Calculated properties

| Compound | Symmetry | Theory | Volume [Å³/atom] | lab value |
|---|---|---|---|---|
| WMoS₄ | Pmmn | CHGNet 0.3.0+D3(BJ) (machine-learned potential) | 17.6 | - |
| KNaGeF₆ | F-43m | DFT-PBE | 15.8 | - |
| α-CsPbI₃ | - | optB88-vdW | 52.4 | CsPbI3 (Pnma): volume 44.39 Å³/atom (293 K, diffraction) |
| Zn₄S₃Se | Pmm2 | PET-OMat-S (machine-learned potential) | 21.0 | - |
| In₂Ga₂AlAs₅ | Cm | SevenNet-l3i5 (machine-learned potential) | 26.0 | - |
| Ta₅NbCN₂ | P1 | DFT-r2SCAN | 13.4 | - |
| MgZn₃CdO₅ | Cm | SevenNet-0 (machine-learned potential) | 13.2 | - |
| SnSiGe₂ | P-4m2 | PET-OMat-S (machine-learned potential) | 25.7 | - |
| KNa₃Au₈ | P3m1 | PET-MAD-S 1.6 (machine-learned potential) | 21.0 | - |
| BaNi₂As₂ | C2/m | MACE-MPA-0 (machine-learned potential) | 20.4 | - |
| CoNiAl2 | P4/mmm | MACE-MPA-0 (machine-learned potential) | 11.8 | - |
| ZrTiSi₄ | F222 | DFT-PBE | 15.5 | - |
| In₄SeS₃ | R3m | MACE-MPA-0+D3(BJ) (machine-learned potential) | 27.9 | - |
| Ta₂NbSi₆ | C222 | DFT-PBE | 14.7 | - |
| HfZrO₄ | P2₁/c | SevenNet-0 (machine-learned potential) | 13.0 | - |
| Zr₂Fe | I4/mcm | DFT-PBEsol | 18.0 | volume 19.01 Å³/atom (diffraction) |
| marcasite-type FeP₂ | - | DFT-PBE | 12.7 | - |
| NbMo₅ | Cmmm | DFT (LDA) | 15.4 | - |
| ScGaS₃ | P3m1 | PBE+D3(BJ) | 21.0 | - |
| Bi₂SbAsSeTe₅ | Pm | PBE+D3(BJ) | 30.5 | - |
| SrAu5 | P6/mmm | SevenNet-0 (machine-learned potential) | 22.1 | volume 21.10 Å³/atom (diffraction) |
| In₉AlGa₂N₁₂ | P31m | DFT (LDA) | 14.2 | - |
| CsRbTeBr6 | F-43m | DFT-PBE | 39.1 | - |
| Ni₂PAsS₂ | P2₁ | DFT-PBE | 14.9 | - |